Computed values

crystal, symmetry, case, functional, remark, result, experiment
MoN2Ti, P-6, -, WC, -, density of states within about 0.4 eV of the Fermi level 0.182 states/eV per atom, -
SiV, Amm2, -, MACE-MPA-0 (machine-learned potential), doubtful: it relaxed to a cell whose proportions differ from the given one's by over 8%, energy relative to the Cmmm structure -3.38 meV/atom, -
SiGe, P3m1, at 1 GPa, GFN1-xTB (tight binding), without LO-TO splitting, highest zone-center phonon 440 cm⁻¹, "Si0.5Ge0.5 (diamond-type random alloy, Fd-3m): highest zone-centre phonon = 490 cm⁻¹ (film, 300 K, Raman scattering)"
Al2N4SnZn, Pm, -, WC, -, hole mass (harmonic mean over directions) 0.491 m_e, -